Sn2GeSeTe2 [P3m1, no. 156]
functional: DFT (r2SCAN)
calculated lowest direct bandgap: 0.527 eV

L10 NiFe
functional: EAM (force field)
cell volume per atom: 10.3 Å^3/atom
experimental value: volume = 11.49 Å³/atom (diffraction)

gallium aluminum oxide GaAl3O6 [R3, no. 146], silicon at the aluminum position (Si_Al) (site 2 of 3), on 1 of 12 sublattice sites
functional: DFT (PBE)
a: 4.896 Å
c: 13.24 Å
doped-site bond distance d_avg, averaged over the 6 nearest neighbours: 1.852 Å
relative variation of the volume per atom: 0.971 %

pyrite-type ZnSe2 [Pa-3], I substituting for Se, 1 in 16
functional: PW91
calculated maximum bandgap in the neighbourhood of the Fermi energy: 0.212 eV
calculated highest occupied to lowest unoccupied eigenvalue gap: 0.212 eV